DFT-HSE06 run on tetragonal CoSn4(001) surface [I41/acd], film thickness 17.3 Å finished: calculated bandgap = 0.00 eV
DFT-PBEsol run on orthorhombic ZrTa2MoGe2 [Fmm2] finished: calculated bandgap = 0.00 eV
DFT-r2SCAN run on tetragonal Cs2AgCl7 [I4/mmm] finished: calculated bandgap = 1.07 eV
DFT-PBEsol run on LiMgCl2Br [P21/m], (010) surface, 11.3 Å film finished: calculated bandgap = 4.68 eV
DFT (LDA) run on monoclinic HfSTe [P2/m], atomically thin sheet, 2L finished: calculated bandgap = 0.00 eV
DFT-HSE06 run on cubic MgAgP [F-43m] finished: calculated bandgap = 0.79 eV
BLYP run on ilmenite-type CaSnO3(11-20) surface, film thickness 8.3 Å finished: calculated bandgap = 2.22 eV [observed: bulk CaSnO3 (R-3): band gap 4.4 eV (powder, optical absorption)]
HISS run on orthorhombic YPt4Ge(001) surface [Pmma], film thickness 6.8 Å finished: calculated bandgap = 0.00 eV
vdW-DF2 run on Ba3LaS4 [P2/c], (010) surface, 8.7 Å film finished: calculated bandgap = 0.00 eV
DFT-PBEsol run on GdFe2B2 [I4/mmm], (101) surface, 6.7 Å film finished: calculated bandgap = 0.00 eV
DFT-HSE06 run on hexagonal La3NiSn [P63/mmc] finished: calculated bandgap = 0.00 eV
HSEsol run on rhombohedral Ta3W3Mo [R3m] finished: calculated bandgap = 0.00 eV
DFT-HSE06 run on rhombohedral CsInBr3(10-10) surface [R-3], film thickness 9.4 Å finished: calculated bandgap = 1.97 eV
DFT (LDA) run on γ-CuTi-type TiAg(101) surface, film thickness 5.4 Å finished: calculated bandgap = 0.00 eV
DFT-HSE06 run on Ca2LaSbO6 [P21/c], (001) surface, 16.5 Å film (remark: doubtful: the cells may differ in a second way, such as a distortion that only some of them made, so their differences needn't come from the stated change) finished: calculated bandgap = 4.35 eV
DFT-HSE06 run on tetragonal ScFeSi(100) surface [I4/mmm], film thickness 7.7 Å finished: calculated bandgap = 0.00 eV
HSE12 run on tetragonal ZrPd5Ag2(100) surface [I4/mmm], film thickness 10.1 Å finished: calculated bandgap = 0.00 eV
DFT-HSE06 run on orthorhombic Ag2GeTe3(110) surface [Cmc21], film thickness 13.2 Å finished: calculated bandgap = 1.20 eV [observed: bulk Ag2GeTe3 (phase not stated): band gap 0.25 eV (electrical)]
HSE12s run on orthorhombic antiperovskite Sr3SiO(001) surface, film thickness 14.1 Å finished: calculated bandgap = 0.34 eV [observed: Sr3SiO (Pnma): optical gap 0.84 eV (from a Tauc plot for a direct gap, at room temperature, by diffuse reflectance, on a pressed powder)]
r2SCAN+SOC run on triclinic Pt2Au2Cu3(010) surface [P-1], film thickness 10.7 Å finished: calculated bandgap = 0.00 eV
DFT-HSE06 run on Y3Ir [Pnma], (010) surface, 13.8 Å film finished: calculated bandgap = 0.00 eV [observed: bulk Y3Ir (Pnma): band gap 0 eV (metallic, no gap)]
GW (G₀W₀@r2SCAN) run on half-Heusler TiNiGe [F-43m], (110) surface, 7.9 Å film (remark: doubtful) finished: calculated bandgap = 0.45 eV
DFT-PBEsol run on hexagonal YAgAl [P-6m2] finished: calculated bandgap = 0.00 eV
DFT-PBEsol run on HfPd5Cu2 [I4/mmm], (100) surface, 8.0 Å film finished: calculated bandgap = 0.00 eV